Simulation summary

| crystal | space group | method | result | measured |
|---|---|---|---|---|
| InVO4-III | - | optB86b-vdW, Reuss's bound, as under hydrostatic pressure | B_0 74 GPa | bulk modulus 69 GPa (powder, synchrotron X-ray diffraction in a diamond-anvil cell) |
| A15-type V3Ge | - | SCAN | B_0 200 GPa | bulk modulus 170 GPa (300 K) |
| D022 TaAl3 | No. 139 | HSE06 | lattice parameter along the a axis 3.829 Å | a = 3.85 Å (TiAl3 type (DO22)) |
| L12 Fe3Pt | No. 221 | vdW-DF3-opt2 | E_form -0.05 eV/atom | - |